DFT results

compound  symmetry  system  functional  remark  result  lab value
ordered Hf0.5Ti0.5GeO4  C2/m  -  MACE-MPA-0 (machine-learned potential)  -  volume 11 Å³/atom  -
HfPdNiGa  F-43m  on the lattice of TiPdNiGa  rSCAN  -  magnetic moment 0.0 Bohr magnetons per atom  -
AgCl6Cs2Rh  Fm-3m  -  SCAN  -  conduction-band effective mass 0.44 m_0  -
FeCu2  P21/m  -  BEEF-vdW  not the ground state; doubtful: it includes the strain energy of another functional's geometry  E_form 0.2 eV per atom  -
GaGeTe3  P-31m  -  r2SCAN+rVV10  -  E_form -0.2 eV per atom  -
Nb3PtRu4  I4/mmm  -  DFT-HSE06  doubtful: it includes the strain energy of another functional's geometry  E_form -0.4 eV per atom  -
Co3Ir4V  I4/mmm  -  DFT-PBEsol  -  lowest zone-centre optic mode frequency (negative when imaginary) 100.3 cm-1  -
Ba3La3LuO9  R3  -  SCAN+rVV10  -  calculated lowest direct bandgap 3.385 eV  -
InS  Pnnm  +1% uniaxial strain along [001]  DFT-HSE06  -  longest In bond length in the first coordination shell 2.804 Å; mean transverse strain ε_trans -0.273 %  -
BaFCl  P4/nmm  -  TPSS  -  harmonic average of the effective mass of holes over crystal directions 1.562 m_0  -
TeTi  I41md  -  DFT-PBEsol  -  volume 20 Å³/atom  TeTi (P63/mmc): volume = 20.34 Å³/atom (diffraction)
monoclinic InO4Ta  -  +1% biaxial strain in the (001) plane  TASK  -  calculated lowest direct bandgap 5.076 eV  -
HLaSe  P-6m2  on the lattice of LuSeH  DFT-HSE06  -  absorption edge at α = 10 μm⁻¹ 3.956 eV; spectral reflectance at 589 nm 23.84 %; index of refraction n for 589 nm light 2.909; optical extinction coefficient at a wavelength of 589 nm 0.000; index of refraction n for 193 nm light 3.114; optical extinction coefficient at a wavelength of 193 nm 2.123  -
AsB2GaN2  Fmm2  -  RPA@r2SCAN  -  E_form -0.3 eV per atom  -
OSb2Sr4  I4mm  -  HSEsol  -  volume 30 Å³/atom  -
Pt2S6Zr  C2/m  -  r2SCAN+rVV10  -  E_form -0.9 eV per atom  -
Ge3Nb5  I4/mcm  -  BEEF-vdW  -  near-Fermi-level density of states (DOS, window half-width ≈ 0.4 eV) 0.460 states/eV per atom  -
C2H8ClNOGe  P-1  -  DFT (LDA)  doubtful  harmonic average of the effective mass of holes over crystal directions 5.132 m_0  -
Pd3Pt2Si4  P3m1  -  HISS  -  volume 16 Å³/atom  -
AlFe14Sn  Cmmm  -1% biaxial strain in the (010) plane  DFT-r2SCAN  -  magnetic moment 2.3 Bohr magnetons per atom  -
GaO4Sb  P2/c  -  PET-OMAD-S (machine-learned potential)  without LO-TO splitting  highest-frequency Γ mode without LO–TO splitting 736 cm-1  -
tetragonal perovskite O3SrZr  -  at 3 GPa  DFT-r2SCAN  -  length of lattice vector a 5.736 Å; c 8.331 Å; density 5.497 g cm⁻³; average nearest-neighbor distance 2.186 Å  O3SrZr (tetragonal perovskite, I4/mcm) at ambient pressure: density = 5.3 g/cm³ (1173 K, theoretical density); O3SrZr (tetragonal, I4/mcm) at ambient pressure: a = 5.85, c = 8.295 Å (high-temperature form, above 900 C)
FeMnNi5Pt  Amm2  -  HSEsol  -  magnetic moment 1.4 Bohr magnetons per atom  -
In5PdY3  P-62m  +0.75% uniaxial strain along [1-100]  DFT-r2SCAN  -  near-Fermi-level density of states (DOS, window half-width ≈ 0.2 eV) 0.292 states/eV per atom; E_strain 0.415 meV per atom; tension-positive uniaxial stress 0.740 GPa  -